Calculated properties

Compound  Space group  Case  Method  Remark  Result  experiment
SiIn  I-4m2  -  r2SCAN  doubtful: it includes the strain energy of another functional's geometry  ΔHf 0.5 eV per atom  -
MgAl  Fd-3m  -  PBEsol  -  density of states within about 0.4 eV of the Fermi energy 0.464 states/eV per atom  -
ordered Mg0.25Zn0.75O  P-4m2  +4.5% uniaxial strain along [110], other dimensions held  rigid-ion Morse (force field)  -  lowest ω_opt(Γ) (< 0 if imaginary) 115.0 1/cm  -
cubic SrTiO3  Pm-3m  -  GW (G₀W₀@PBE)  -  theoretical Eg 3.3 eV  band gap = 3.2 eV (cubic perovskite)
GaAlO3  I4/mcm  -  PBE  -  ΔHf -2.0 eV per atom  -
rock-salt TiN  Fm-3m  -  revTPSS  -  ΔHf -1.8 eV per atom  formation enthalpy = -336 kJ/mol (NaCl type, 298 K)
BaB12Si  P4/mmm  -  SevenNet-l3i5 (machine-learned potential)  -  lowest ω_opt(Γ) (< 0 if imaginary) -250.5 1/cm  -
zinc-blende GeC  F-43m  -  PBE  -  cell volume per atom 12 Å3/atom  -
alpha-WO3  P4/nmm  -  PBEsol  -  unit cell dimension a 5.338 Å; unit-cell parameter c 3.914 Å; crystallographic density Dx 6.905 g/cc  a = 5.303, c = 3.935 Å (diffraction); WO3 (P21/c): density = 7.16 g/cm³ (specific gravity)
SrFe2B2O7  R32  -  PBE+U  -  cell volume per atom 16 Å3/atom  -
CoCu2  P-3m1  -  WC  -  density of states within about 0.2 eV of the Fermi energy 0.766 states/eV per atom; Fermi velocity averaged over the Fermi surface 3.904 10⁵ m/s; DOS spin polarization near EF -53.89 %; highest spin magnetic moment among all atomic sites 1.488 μB  -
ordered W0.75Mo0.25S2  Pmm2  +1.6% biaxial strain in the (010) plane  GFN1-xTB (tight binding)  -  cell volume per atom 18 Å3/atom  -
GeSi2  P-3m1  -1% biaxial strain in the (0001) plane  LDA  -  theoretical Eg 0.4 eV  -
NaAlO2  Fd-3m  -  PBE  -  cell volume per atom 16 Å3/atom  -
BaHfGeCl  R3m  -  PBE  -  ΔHf -0.8 eV per atom  -
L10 FePd  P4/mmm  spins ferromagnetic  PBEsol  -  density of states within about 0.4 eV of the Fermi energy 0.741 states/eV per atom; DOS spin polarization near EF -57.77 %; highest spin magnetic moment among all atomic sites 2.878 μB  FePd (P4/mmm): ordered moment = 3.01 μB (for Fe, extrapolated from room temperature to 0 K, by neutron diffraction)